Formula; Space group; Case; Functional; Volume per atom [Å³/atom]; measured
rhombohedral ordered AlP0.5As0.5; R-3m, no. 166; -; GGA-PBEsol; 22.3; -
tetragonal GeMo2SiSb2; P-4m2, no. 115; -; GGA-PBEsol; 17.5; -
monoclinic Na2H2Cl3F; Pm, no. 6; -; r²SCAN; 18.9; -
tetragonal ZnRhHf4; P4/mmm, no. 123; -; GGA-PBEsol; 18.6; -
orthorhombic ZnCuLa2Si2; Amm2, no. 38; -; HSE; 22.1; -
hexagonal BeCsAs; P63/mmc, no. 194; -; PET-MAD-S 1.6 (machine-learned potential); 26.2; -
tetragonal CuAgCoTi; P4mm, no. 99; -; GGA-PBEsol; 13.5; -
gamma-GaSe; R3m, no. 160; -; r²SCAN+rVV10; 24.6; GaSe (P63/mmc): volume 24.24 Å³/atom (diffraction)
orthorhombic Zn6MgO7; Imm2, no. 44; -; GGA-PBEsol; 11.8; -
cubic Ra2NaO6Br; Fm-3m, no. 225; (001) in-plane biaxial strain of -1%; HSE; 14.4; -
trigonal Sn4Ge7Pb; P3m1, no. 156; -; PET-OMat-S (machine-learned potential); 29.7; -
orthorhombic SiO2; C2221, no. 20; pressurized to 6 GPa; GGA-PBEsol; 12.4; SiO2 (C2221) at ambient pressure: volume 15.08 Å³/atom (diffraction)
orthorhombic CrTi2Mo3V6; Immm, no. 71; -; GGA-PBEsol; 13.8; -
monoclinic ZnSnSeTe; Pm, no. 6; -; PET-OMAD-S (machine-learned potential); 27.8; -
tetragonal ordered Sn2.5Ge0.5C2; I-4, no. 82; -; GGA-PBEsol; 17.9; -
Rb2InGaH4; Amm2; -; GGA-PBEsol; 21.2; -